First-principles data

LuNi$_{5}$ in P6/mmm by HSE06 (remark: doubtful: the run may have ended in a false, metastable or unconverged electronic or spin state) => density of states N(E) averaged over approximately E$_{F}$ ± 0.2 eV 0.351 states/eV per atom, DOS spin polarization near E$_{F}$ -36.96 %, highest spin moment of any atom 0.834 Bohr magnetons
ordered ScTe$_{0.75}$Se$_{0.25}$ in Cmmm, -2.4% uniaxial strain along [100] by TASK => density of states N(E) averaged over approximately E$_{F}$ ± 0.2 eV 0.571 states/eV per atom
MnAl$_{2}$Ge in P6$_{3}$/mmc by PBEsol => density of states N(E) averaged over approximately E$_{F}$ ± 0.2 eV 0.456 states/eV per atom
YPtAu$_{4}$ in F$\bar{4}$3m by WC => density of states N(E) averaged over approximately E$_{F}$ ± 0.2 eV 0.540 states/eV per atom
VMo$_{5}$Sn$_{2}$ in P$\bar{4}$m2 by revTPSS => density of states N(E) averaged over approximately E$_{F}$ ± 0.2 eV 0.583 states/eV per atom
Ni2CuSb in P4/mmm by TPSS => density of states N(E) averaged over approximately E$_{F}$ ± 0.2 eV 0.744 states/eV per atom, Fermi-surface average of v$_{F}$ 3.947 10⁵ m/s
FeCl$_{2}$F$_{6}$ in R$\bar{3}$, at 1.5 GPa by SCAN+rVV10 => density of states N(E) averaged over approximately E$_{F}$ ± 0.2 eV 0.585 states/eV per atom, DOS spin polarization near E$_{F}$ 99.99 %, highest spin moment of any atom 2.354 Bohr magnetons
ordered Hf$_{3}$Al$_{0.5}$Ga$_{0.5}$ in P$\bar{6}$m2 by LDA => density of states N(E) averaged over approximately E$_{F}$ ± 0.2 eV 0.797 states/eV per atom
ordered Hf$_{0.5}$Ti$_{0.5}$Te$_{2}$ in P2/m by vdW-DF-cx => density of states N(E) averaged over approximately E$_{F}$ ± 0.2 eV 0.381 states/eV per atom
Heusler Ni$_{2}$CuSn, -2% biaxial strain in the (111) plane by SG4 => density of states N(E) averaged over approximately E$_{F}$ ± 0.2 eV 0.523 states/eV per atom, Fermi-surface average of v$_{F}$ 6.294 10⁵ m/s, E(ε) − E(0) 11.29 meV/atom, mean biaxial stress (tension positive) -7.096 GPa
HfMnRhNi in F$\bar{4}$3m by revTPSS => density of states N(E) averaged over approximately E$_{F}$ ± 0.2 eV 0.819 states/eV per atom, Fermi-surface average of v$_{F}$ 3.716 10⁵ m/s, DOS spin polarization near E$_{F}$ -9.63 %, highest spin moment of any atom 3.690 Bohr magnetons
orthorhombic NiGe by TPSS => density of states N(E) averaged over approximately E$_{F}$ ± 0.2 eV 0.286 states/eV per atom
CoIr$_{3}$ in Pm$\bar{3}$m by MS-B86bl => density of states N(E) averaged over approximately E$_{F}$ ± 0.2 eV 1.301 states/eV per atom, Fermi-surface average of v$_{F}$ 4.269 10⁵ m/s
Ru$_{7}$Ir$_{3}$ in P$\bar{6}$m2 by LDA => density of states N(E) averaged over approximately E$_{F}$ ± 0.2 eV 0.795 states/eV per atom
Co in Pm$\bar{3}$n by r2SCAN => density of states N(E) averaged over approximately E$_{F}$ ± 0.2 eV 1.087 states/eV per atom, DOS spin polarization near E$_{F}$ -76.69 %, highest spin moment of any atom 1.929 Bohr magnetons; vs experiment: Co (P63/mmc): ordered moment 1.71 μB (powder, for Co)
ordered HfSb$_{0.5}$As$_{0.25}$P$_{0.25}$ in P$\bar{3}$m1 by r2SCAN => density of states N(E) averaged over approximately E$_{F}$ ± 0.2 eV 0.219 states/eV per atom, G$_{VRH}$ 69.64 GPa, polycrystalline Young's modulus (Hill) 176.1 GPa, second-order elastic constant C$_{11}$ 182.1 GPa, second-order elastic constant C$_{12}$ 82.68 GPa, second-order elastic constant C$_{13}$ 97.31 GPa
V5Ge in P-62m, on the lattice of Ti5Ge by r2SCAN => density of states N(E) averaged over approximately E$_{F}$ ± 0.2 eV 1.585 states/eV per atom
Ca$_{2}$Co$_{3}$Ag in R$\bar{3}$m by PBEsol => density of states N(E) averaged over approximately E$_{F}$ ± 0.2 eV 0.790 states/eV per atom, DOS spin polarization near E$_{F}$ -50.10 %, highest spin moment of any atom 1.344 Bohr magnetons, magnetocrystalline anisotropy energy density (positive for an easy axis) 0.626 MJ/m³, m$_{L}$ (most magnetic element) 0.086 Bohr magnetons
MgY$_{2}$Ni$_{4}$Si$_{3}$ in P$\bar{4}$m2, +1.5% biaxial strain in the (110) plane, other dimensions held by r2SCAN => density of states N(E) averaged over approximately E$_{F}$ ± 0.2 eV 0.633 states/eV per atom, E(ε) − E(0) 5.873 meV/atom, mean biaxial stress (tension positive) 4.052 GPa
ScAuIn$_{5}$ in P4/mmm, -1% uniaxial strain along [001] by HSE06 => density of states N(E) averaged over approximately E$_{F}$ ± 0.2 eV 0.338 states/eV per atom
TiTe in P$\bar{6}$m2 by SCAN => density of states N(E) averaged over approximately E$_{F}$ ± 0.2 eV 0.282 states/eV per atom, Fermi-surface average of v$_{F}$ 2.100 10⁵ m/s
Mn3Ir4Ga in Pmmm, -2.4% biaxial strain in the (001) plane by PBEsol (remark: doubtful) => density of states N(E) averaged over approximately E$_{F}$ ± 0.2 eV 0.598 states/eV per atom, DOS spin polarization near E$_{F}$ 4.45 %, highest spin moment of any atom 2.812 Bohr magnetons, E(ε) − E(0) 21.93 meV/atom, mean biaxial stress (tension positive) -11.50 GPa
1T-TiTe2 in P-3m1, -1% uniaxial strain along [11-20] by TASK => density of states N(E) averaged over approximately E$_{F}$ ± 0.2 eV 0.361 states/eV per atom, Fermi-surface average of v$_{F}$ 4.012 10⁵ m/s
IrAgCu$_{2}$ in P2/m by LDA => density of states N(E) averaged over approximately E$_{F}$ ± 0.2 eV 0.672 states/eV per atom, Fermi-surface average of v$_{F}$ 4.116 10⁵ m/s
ReRh5Ni2 in I4/mmm, at 8 GPa by r2SCAN => density of states N(E) averaged over approximately E$_{F}$ ± 0.2 eV 1.002 states/eV per atom, DOS spin polarization near E$_{F}$ -21.39 %, highest spin moment of any atom 0.648 Bohr magnetons
L12 VIr$_{3}$, at 2 GPa by HSE06 => density of states N(E) averaged over approximately E$_{F}$ ± 0.2 eV 0.344 states/eV per atom, Fermi-surface average of v$_{F}$ 6.550 10⁵ m/s, second-order elastic constant C$_{44}$ 309.8 GPa, ν$_{VRH}$ 0.230, longitudinal acoustic velocity (polycrystalline average) 6.072 km/s, transverse elastic wave velocity in the polycrystal 3.594 km/s
MnP-type MoAs in Pnma, +1.5% uniaxial strain along [010] by vdW-DF3-opt1 => density of states N(E) averaged over approximately E$_{F}$ ± 0.2 eV 0.597 states/eV per atom
Hf$_{5}$TaAg$_{2}$ in P$\bar{4}$m2, +2.4% uniaxial strain along [001], other dimensions held by HSE06 => density of states N(E) averaged over approximately E$_{F}$ ± 0.2 eV 0.673 states/eV per atom, E(ε) − E(0) 8.429 meV/atom, uniaxial stress (tension positive) 5.402 GPa
Ti$_{5}$MoRu$_{4}$ in P4/mmm by r2SCAN => density of states N(E) averaged over approximately E$_{F}$ ± 0.2 eV 0.493 states/eV per atom
Ag$_{2}$InSbSe$_{4}$ in I$\bar{4}$m2, +1% biaxial strain in the (001) plane by vdW-DF2 => density of states N(E) averaged over approximately E$_{F}$ ± 0.2 eV 0.277 states/eV per atom
BaAg$_{2}$Pd in Cmcm, +1.6% biaxial strain in the (100) plane by TPSS => density of states N(E) averaged over approximately E$_{F}$ ± 0.2 eV 0.376 states/eV per atom
B19 MoRh, +2.4% uniaxial strain along [100], other dimensions held by r2SCAN => density of states N(E) averaged over approximately E$_{F}$ ± 0.2 eV 0.777 states/eV per atom, Fermi-surface average of v$_{F}$ 5.274 10⁵ m/s, E(ε) − E(0) 13.20 meV/atom, uniaxial stress (tension positive) 11.85 GPa